{"compound": "Mg2NiRhO5 (magnesium nickel rhodium oxide)", "space_group": "Cc", "method": "PBE+U", "maximum local spin moment [Bohr magnetons]": 1.790}
{"compound": "CrN (chromium nitride)", "space_group": "I4/mmm", "system": "P = 5 GPa", "method": "PBEsol", "maximum local spin moment [Bohr magnetons]": 2.076, "measured": "CrN (phase not stated) at ambient pressure: ordered moment = 2.4 μB (for Cr, 77 K)"}
{"compound": "Ni2ZnP2O8", "space_group": "Fddd", "method": "PBE+U", "maximum local spin moment [Bohr magnetons]": 1.790}
{"compound": "Mn2CuAs2O8", "space_group": "P2_1/c", "method": "PBE+U", "maximum local spin moment [Bohr magnetons]": 4.600}
{"compound": "K2Mn2O3 (potassium manganese oxide)", "space_group": "P2_1/c", "method": "r2SCAN", "maximum local spin moment [Bohr magnetons]": 4.360}
{"compound": "Na4FeO3 (sodium iron oxide)", "space_group": "Cc", "system": "+2% uniaxial deformation along [001]", "method": "HSE06", "maximum local spin moment [Bohr magnetons]": 3.579}
{"compound": "MnBi2Se4 (manganese bismuth selenide)", "space_group": "C2/m", "method": "PBE", "maximum local spin moment [Bohr magnetons]": 4.689, "measured": "ordered moment = 3.45 μB (single crystal, for Mn, 4.2 K, single-crystal neutron diffraction)"}
{"compound": "La2MnFeO6 (lanthanum manganese iron oxide)", "space_group": "P4/mmm", "method": "PBE", "remark": "doubtful", "maximum local spin moment [Bohr magnetons]": 3.239}